Simulation summary

ordered CaAs$_{2.5}$P$_{0.5}$ in Cm, No. 8 by LDA (remark: doubtful: it includes the strain energy of another functional's geometry) -> energy of formation -0.6 eV/atom
HfSnO$_{4}$ in C2/m, No. 12 by GGA-PBEsol (remark: doubtful: it includes the strain energy of another functional's geometry) -> energy of formation -2.6 eV/atom
CsRbY$_{2}$Cd$_{2}$N$_{4}$ in P222, No. 16 by MACE-MPA-0 (machine-learned potential) -> energy of formation -0.2 eV/atom
B2NP in P3m1 by GGA-PBE (remark: doubtful: it includes the strain energy of another functional's geometry) -> energy of formation -0.2 eV/atom
Li$_{4}$Sc$_{2}$BiSbS$_{8}$ in P$\bar{1}$, No. 2 by vdW-DF -> energy of formation -1.4 eV/atom
AlB$_{3}$N$_{2}$P$_{2}$ in Cm, No. 8 by PBE+D3 (remark: doubtful: it includes the strain energy of another functional's geometry) -> energy of formation -0.5 eV/atom
ZrGeSi4N8 in C2/m by r²SCAN (remark: doubtful: it includes the strain energy of another functional's geometry) -> energy of formation -0.8 eV/atom
TaNb$_{2}$C$_{3}$ in P$\bar{3}$m1, No. 164 by GGA-PBE (remark: doubtful: it includes the strain energy of another functional's geometry) -> energy of formation -0.6 eV/atom
GeSi2C2Sn in I-4m2 by r²SCAN -> energy of formation 0.4 eV/atom
Mg$_{3}$Se$_{2}$S in Cmc2$_{1}$, No. 36 by PET-OMat-S (machine-learned potential) -> energy of formation -1.3 eV/atom
TiWGe in P$\bar{6}$2m, No. 189 by PET-OMat-S (machine-learned potential) -> energy of formation -0.3 eV/atom
Pd$_{6}$Bi$_{3}$SbSe$_{4}$ in Cm, No. 8 by r²SCAN (remark: doubtful: it includes the strain energy of another functional's geometry) -> energy of formation -0.4 eV/atom
alpha-CTa$_{2}$ in P$\bar{3}$m1, No. 164 by GGA-PBE (remark: doubtful: it includes the strain energy of another functional's geometry) -> energy of formation -0.6 eV/atom; vs experiment: formation enthalpy = -210 kJ/mol (298.15 K)
ordered GaTe$_{0.5}$Se$_{0.5}$ in R3m, No. 160 by r²SCAN (remark: doubtful: it includes the strain energy of another functional's geometry) -> energy of formation -0.5 eV/atom
ordered Sn$_{0.75}$Ge$_{0.25}$O$_{2}$ in I$\bar{4}$2m, No. 121 by GGA-PBEsol -> energy of formation -1.7 eV/atom
In3AsP2 in Cc by r²SCAN -> energy of formation -0.4 eV/atom
Sn$_{3}$S$_{2}$Te$_{3}$Se, 2D form by PBE+D3 (remark: doubtful: it includes the strain energy of another functional's geometry) -> energy of formation -0.2 eV/atom
Sn$_{4}$S$_{2}$TeSe, 2D form by GGA-PBEsol (remark: doubtful: it includes the strain energy of another functional's geometry) -> energy of formation -0.3 eV/atom
YSc$_{3}$InN$_{5}$ in I4mm, No. 107 by LDA (remark: doubtful: it includes the strain energy of another functional's geometry) -> energy of formation -1.7 eV/atom
In2Ga2AsSc3N8 in Pm by SevenNet-l3i5 (machine-learned potential) (remark: doubtful: it relaxed to a cell whose proportions differ from the given one's by over 8%) -> energy of formation -0.6 eV/atom
niobium monohydride in I4/mmm, No. 139 by GGA-PBE (remark: doubtful: it includes the strain energy of another functional's geometry) -> energy of formation -0.1 eV/atom
ZrSnS$_{2}$Se$_{2}$ in Pm, No. 6 by MACE-MPA-0 (machine-learned potential) (remark: doubtful: it includes the strain energy of another functional's geometry) -> energy of formation -0.8 eV/atom
Sr$_{3}$As$_{4}$ in Fdd2, No. 43 by PET-OMat-S (machine-learned potential) -> energy of formation -0.9 eV/atom
Ru$_{6}$Ga$_{5}$Al in Pmmm, No. 47 by r²SCAN -> energy of formation -0.4 eV/atom
HfSSe in P21/m, sheet, 1 layer by PET-OMat-S+D3(BJ) (machine-learned potential) -> energy of formation -1.4 eV/atom
WSSe in R3m, No. 160, 2D form, 1 layer thick by LDA -> energy of formation -0.8 eV/atom
SnSiO4 in C2221 by GGA-PBEsol -> energy of formation -2.1 eV/atom
LaZrBr$_{2}$ in R3m, No. 160 by MACE-MPA-0 (machine-learned potential) (remark: doubtful: it includes the strain energy of another functional's geometry) -> energy of formation -1.1 eV/atom
SnGeSc4Te8 in C222 by AM05 (remark: doubtful: it includes the strain energy of another functional's geometry) -> energy of formation -0.8 eV/atom
FeB-type YPt by PET-MAD-S 1.6 (machine-learned potential) -> energy of formation -1.4 eV/atom; vs experiment: formation enthalpy = -208 kJ/mol (powder, direct synthesis calorimetry at 1473 K)
WMoS$_{2}$Te$_{2}$ in Pm, No. 6, 2D form, 1 layer thick by PBE+D3(BJ) -> energy of formation -0.4 eV/atom
Mg2Zn3S3Se2 in R3m by PW91 (remark: doubtful: it includes the strain energy of another functional's geometry) -> energy of formation -1.0 eV/atom